Computed values

Q: What does PET-MAD-S 1.6 (machine-learned potential) give for In5NP2As2 in R3m, #160 (remark: without LO-TO splitting)?
A: The highest optical phonon frequency at Γ is 521 cm^-1.

Task: estimate the PBEsol result for HfZrSe4 in R-3m, #166 (+0.5% biaxial strain parallel to (0001)).
Answer: ε⊥ (normal to the (0001) plane) -0.316 %

Task: estimate the LDA result for Pb2TiVO6 in P4/mmm.
Answer: net spin moment 0.07 μ_B/atom

Task: estimate the PBEsol result for W7Nb in P-4m2.
Answer: crystal density 17.74 g/cm^3, mean distance to the closest neighbouring atom 2.596 Å, cell length a 5.061 Å, lattice parameter c 5.042 Å and average distance from the Nb site to its 14 nearest neighbors 2.938 Å

Q: What does PBE give for NaCu7O4 in C2/m (+4.5% shear strain between [010] and [001])?
A: The E_strain is 0.494 meV/atom and the shearing stress (τ) is 0.292 GPa.

Task: estimate the PBEsol result for half-Heusler LiMgP in F-43m (+0.5% uniaxial strain along [110]).
Answer: cell volume per atom 17.8 Å³/atom

Task: estimate the PBE result for Hf5C2N3 in I4/mmm, #139.
Answer: enthalpy of formation -1.60 eV/atom

Task: estimate the r2SCAN result for BaSrHfZrO6 in Pmmm, #47.
Answer: CBM effective mass 0.51 m₀

As measured, MgSnN2 (alloy, Fm-3m) has a band gap of 2.3 eV.
Task: estimate the HSE06 result for MgSnN2 in P3m1, #156.
Answer: calculated Eg 0.63 eV

Q: What does PET-OMat-S (machine-learned potential) give for PbGeI4 in C2/m, #12?
A: The enthalpy of formation is -0.43 eV/atom.

Task: estimate the GLLB-SC result for InGa2P3 in P3m1, #156 (+1% biaxial strain parallel to (0001)).
Answer: CBM effective mass 0.12 m₀

Task: estimate the r2SCAN+D3(BJ) result for WReS4 in Cm, #8 (+1.5% biaxial strain parallel to (100)).
Answer: cell volume per atom 18.2 Å³/atom

Q: What does HSE06 give for GdGaO3 in C2/m, #12?
A: The net spin moment is 1.40 μ_B/atom.

Task: estimate the PET-OMat-S (machine-learned potential) result for Sc3PbC in Pm-3m, #221.
Answer: VRH shear modulus G 76.32 GPa, VRH Young's modulus 180.9 GPa, elastic constant C11 208.8 GPa, elastic constant C12 39.14 GPa, elastic constant C44 71.11 GPa and Poisson's ratio from the Hill-averaged bulk and shear moduli 0.185

Task: estimate the rSCAN result for an ultrathin sheet of MoReTe4.
Answer: density of electronic states g(E) within roughly 0.2 eV on either side of the Fermi level 0.332 states/eV per atom

Task: estimate the revTPSS result for Sn2MgS3 in P4/nmm, #129 (remark: doubtful: it includes the strain energy of another functional's geometry).
Answer: enthalpy of formation -0.64 eV/atom

Q: What does r2SCAN give for CoNi3Si8 in Pmmm, #47 (+1.5% biaxial strain parallel to (001))?
A: The density of electronic states g(E) within roughly 0.4 eV on either side of the Fermi level is 0.174 states/eV per atom and the average in-plane stress (σxx + σyy)/2 (tensile > 0) is 5.037 GPa.

Q: What does rev-vdW-DF2 give for Zn3H4O5 in P-3m1?
A: The elastic constant C33 is 80.27 GPa, the elastic constant C44 is 21.66 GPa and the Poisson's ratio from the Hill-averaged bulk and shear moduli is 0.298.

Task: estimate the r2SCAN+rVV10 result for ScInN2 in C2/m.
Answer: calculated Eg 1.86 eV

Q: What does LDA give for a sheet of Sc2Sb2SeS3Te2?
A: The calculated Eg is 1.38 eV.

Task: estimate the PBE result for Ca3Mn2O7 in Cmcm (-2.4% uniaxial strain along [001]).
Answer: CBM effective mass 1.01 m₀

Task: estimate the PW91 result for a sheet of CoCl2 (-1.5% uniaxial strain along a shortest lattice vector).
Answer: maximum spin magnetic moment on a single atom 2.510 μB, E_strain 0.789 meV/atom and σ2D (uniaxial, tensile positive) -0.467 N/m

Task: estimate the PBE result for Pb2SnZrO6 in Fm-3m, #225.
Answer: enthalpy of formation -1.90 eV/atom

Task: estimate the r2SCAN result for Ca2SO in P4/mmm, #123.
Answer: calculated Eg 2.75 eV